Calculated properties

According to DFT (PBEsol), LiBeN [#14] has an E_f of -0.92 eV per atom. At the SCAN level, sinoite (Si2N2O) (-1% uniaxial strain along [100]) shows a hole effective mass (harmonic mean over directions) of 2.574 m_0. At the DFT (PBEsol) level, TiTaW2Mo4 [R-3m] (-1% biaxial strain in the (0001) plane) shows an average volume per atom of 15.5 Å³/atom. At the DFT (PBEsol) level, HfRuTiN3 [#44] (on the lattice of HfZrTiN3) shows a mean nearest-neighbor separation of 2.129 Å and a mean bond length between the Ru site and its 6 nearest neighbours of 2.263 Å. At the GW (G₀W₀@PBE) level, Ta2O5 [#65] (+2% uniaxial strain along [010]) shows a calculated energy gap of 3.44 eV. In experiments on unstrained Ta2O5 (phase not stated), the band gap is 4.0 eV. At the revPBE level, PbPTe3 [#14] shows a calculated energy gap of 0.46 eV. At the MACE-MPA-0 (machine-learned potential) level, L21 TiCo2Sn shows an average volume per atom of 13.9 Å³/atom. When TiCo2Sn (Fm-3m) is measured, the volume is 13.96 Å³/atom (diffraction). At the DFT (PBEsol) level, NiPt6Ge [P4/mmm] shows an average volume per atom of 14.5 Å³/atom. At the DFT (PBEsol) level, Ba2SnTiO6 [P4mm] (started as P4mm) shows an average volume per atom of 13.4 Å³/atom. At the DFT (PBEsol) level, Hg2SnSe2Te [#44] (on the lattice of Pb2SnSe2Te) shows a mean nearest-neighbor separation of 2.917 Å and a mean bond length between the Hg site and its 6 nearest neighbours of 3.107 Å. According to DFT-LDA, Pb3SSeTe [#156] has a modulus of rigidity (Hill average) of 32.10 GPa, a Young's modulus (Voigt–Reuss–Hill average) of 81.44 GPa, a stiffness matrix element C11 of 100.6 GPa, a stiffness matrix element C12 of 30.62 GPa and a stiffness matrix element C13 of 46.18 GPa. According to DFT (PBEsol), Ce3ZrO8 [#123] (started as P4/mmm) has a calculated smallest direct gap of 1.974 eV. According to DFT (PBE), CaMgAsI [#25] (remark: doubtful) has a hole effective mass (harmonic mean over directions) of 1.952 m_0. According to DFT (PBE), GeSiO4 [#5] (+1.5% uniaxial strain along [100]) has an a-axis length of 9.178 Å, a b-axis lattice constant of 5.025 Å, a cell length c of 9.065 Å, a theoretical density of 2.841 g/cm3, a mean nearest-neighbor separation of 1.678 Å and a smallest first-neighbour distance of silicon of 1.645 Å. At the DFT-LDA level, TaCrN2 [#156] shows a magnetic moment per atom of 0.32 μB per atom. At the rigid-ion Morse (force field) level, SnGeSi2O8 [#143] (at 6 GPa) shows an average volume per atom of 17.1 Å³/atom. According to PBE+D3(BJ), ScTaSb2Cl2 [#10] (on the lattice of ScTaAs2Cl2) has a mean density of states in a window of roughly ±0.2 eV centred on EF of 0.581 states/eV per atom. According to PBE+U, HgZnS2 [#156] (-2.4% biaxial strain in the (0001) plane) has a calculated energy gap of 0.30 eV. At the HSE06 hybrid DFT level, TiSi [#216] (remark: doubtful: the step to a band edge, which was taken from another method's bands, may not hold here) shows a calculated smallest direct gap of 0.640 eV. According to DFT (PBE), FeBiP [#14] has an a-axis length of 6.231 Å, a b-axis lattice constant of 6.092 Å, a cell length c of 6.248 Å and a cell angle beta (conventional cell) of 112.8 deg. At the WC level, a sheet of ZrS2 (-0.75% uniaxial strain along a shortest lattice vector) shows an electron affinity of 5.34 eV. According to DFT (PBEsol), PbSrHfNbO6 [#216] has an average volume per atom of 13.4 Å³/atom. At the r2SCAN meta-GGA level, Y6ScInN8 [#12] (+2.4% uniaxial strain along [001]) shows an E_strain of 6.742 meV/atom and a σ (uniaxial, tension positive) of 6.434 GPa. According to MS2, a sheet of WZrS4 (on the lattice of WMoS4) has a work function of 6.03 eV.